Q: What does GGA-PBEsol give for a Cd$_2$SSe(110) slab in P4/mmm (film 8.3 angstroms in thickness)?
A: The work function Φ is 5.08 eV.

Q: What does MS2 give for a thin film exposing the (111) face of Co (around 8 angstroms thick, outermost cobalt swapped out for rhodium)?
A: The work function Φ is 5.19 eV.

Q: What does r²SCAN+D3(BJ) give for a (100)-oriented surface of umangite (Cu$_3$Se$_2$) (film 12.5 angstroms in thickness)?
A: The work function Φ is 5.61 eV.

Q: What does r²SCAN+SOC give for a (100)-oriented surface of white tin (Sn) (film 11.6 angstroms in thickness)?
A: The work function Φ is 4.12 eV.
Experiment gives it a work function of 4.4 eV ((100) face).

Task: estimate the GGA-PBE result for a sheet of HfSeTe in P3m1 (2 layers) (remark: doubtful).
Answer: work function Φ 4.88 eV

Task: estimate the r²SCAN result for a thin film exposing the (0001) face of Al (around 12 angstroms thick, outermost aluminum swapped out for cobalt) (remark: doubtful).
Answer: work function Φ 4.49 eV

Q: What does PBE+D3(BJ) give for the neutral V$_{Sn}$ defect in a sheet of SnO (36 atoms per supercell)?
A: The work function Φ is 5.17 eV.

Q: What does GGA-PBE give for a TaNbAsP(010) slab in Imm2 (film 6.8 angstroms in thickness)?
A: The work function Φ is 4.73 eV.

Q: What does r²SCAN give for a ZrSi$_2$(001) slab in Cmcm (film 5.5 angstroms in thickness)?
A: The work function Φ is 4.31 eV.
Measurements on ZrSi2 (Cmcm) find a work function of 3.8 eV (298 K).

Q: What does r²SCAN+rVV10+SOC give for a Hf$_2$CSi(100) slab in Pmn2$_1$ (film 8.0 angstroms in thickness)?
A: The work function Φ is 4.12 eV.

Task: estimate the GGA-PBE result for a 2D form of Ta$_4$ZnNiSe$_{10}$ (remark: doubtful).
Answer: work function Φ 4.72 eV

Q: What does GGA-PBEsol give for a Fe$_2$SbAsS$_2$(010) slab in P$\bar{1}$ (film 5.4 angstroms in thickness) (remark: doubtful)?
A: The work function Φ is 4.50 eV.

Q: What does PBE+D3+U+SOC give for a 2D form of SnCuO$_2$ in P4mm (3-layer stack) (remark: doubtful)?
A: The work function Φ is 5.20 eV.

Task: estimate the r²SCAN result for an YB$_2$C$_2$(101) slab in P4/mbm (film 10.2 angstroms in thickness).
Answer: work function Φ 3.43 eV

Task: estimate the LDA result for a 2D form of PbSnSe$_2$Te in R3m (3-layer stack) (remark: doubtful).
Answer: work function Φ 5.22 eV

Task: estimate the r²SCAN result for the (110) surface of V5S4 in I4/m (12.5 Å film).
Answer: work function Φ 3.56 eV

Q: What does GGA-PBEsol give for a WP$_2$(110) slab in C2/m (film 11.6 angstroms in thickness)?
A: The work function Φ is 4.96 eV.

Q: What does LDA give for the (110) surface of LiRuGa2 in Fm-3m (10.7 Å film)?
A: The work function Φ is 4.45 eV.

Task: estimate the GGA-PBEsol result for an In$_2$PSb(11$\bar{2}$0) slab in R$\bar{3}$m (film 3.9 angstroms in thickness).
Answer: work function Φ 4.64 eV

Q: What does revPBE+D3(BJ) give for a fcc Ag(110) slab (film 8.5 angstroms in thickness)?
A: The work function Φ is 4.06 eV.
In the lab, the (110) surface of Ag (Fm-3m) shows a work function of 4.5 eV (single crystal, (110) face).

Task: estimate the GGA-PBEsol result for the (001) surface of rock-salt HfN in Fm-3m (9.0 Å film).
Answer: work function Φ 2.29 eV
In the lab, HfN (Fm-3m) shows a work function of 3.7 eV.

Q: What does GGA-PBEsol give for a thin film exposing the (110) face of In (around 10 angstroms thick, outermost indium swapped out for gold)?
A: The work function Φ is 4.74 eV.

Task: estimate the LDA result for a 2D form of FeSe in P4/nmm (2-layer stack) (remark: doubtful).
Answer: work function Φ 4.20 eV
In experiments on FeSe (P4/nmm), the work function is 5.05 eV (on the (001) face, by laser photoemission, on a cleaved crystal).

Task: estimate the LDA result for a Mo$_2$Ga$_5$(100) slab in P4/mbm (film 13.7 angstroms in thickness).
Answer: work function Φ 4.52 eV

Task: estimate the GGA-PBE result for the (001) surface of W2MoSi6 in C222 (19.8 Å film).
Answer: work function Φ 4.19 eV

Task: estimate the GGA-PBEsol result for an AlNbN$_2$(11$\bar{2}$0) slab in R$\bar{3}$m (film 8.7 angstroms in thickness).
Answer: work function Φ 3.64 eV

Task: estimate the WC result for a Fe$_5$Co$_4$Ni(110) slab in P4/mmm (film 5.9 angstroms in thickness).
Answer: work function Φ 4.67 eV

Q: What does LDA give for the (11-20) surface of CdMnTe2 in P-3m1 (6.1 Å film)?
A: The work function Φ is 4.94 eV.

Q: What does GGA-PBE give for a TaMoCN(11$\bar{2}$0) slab in P3m1 (film 7.3 angstroms in thickness)?
A: The work function Φ is 3.86 eV.

Q: What does LDA give for the (110) surface of CrFeCoZn in F-43m (6.1 Å film)?
A: The work function Φ is 4.42 eV.

Q: What does LDA give for a Mn$_3$Pt(0001) slab in P6$_3$/mmc (film 7.9 angstroms in thickness) (remark: doubtful)?
A: The work function Φ is 5.56 eV.

Q: What does GGA-PBE give for a PbGe$_2$C(11$\bar{2}$0) slab in P$\bar{6}$m2 (film 9.8 angstroms in thickness)?
A: The work function Φ is 3.94 eV.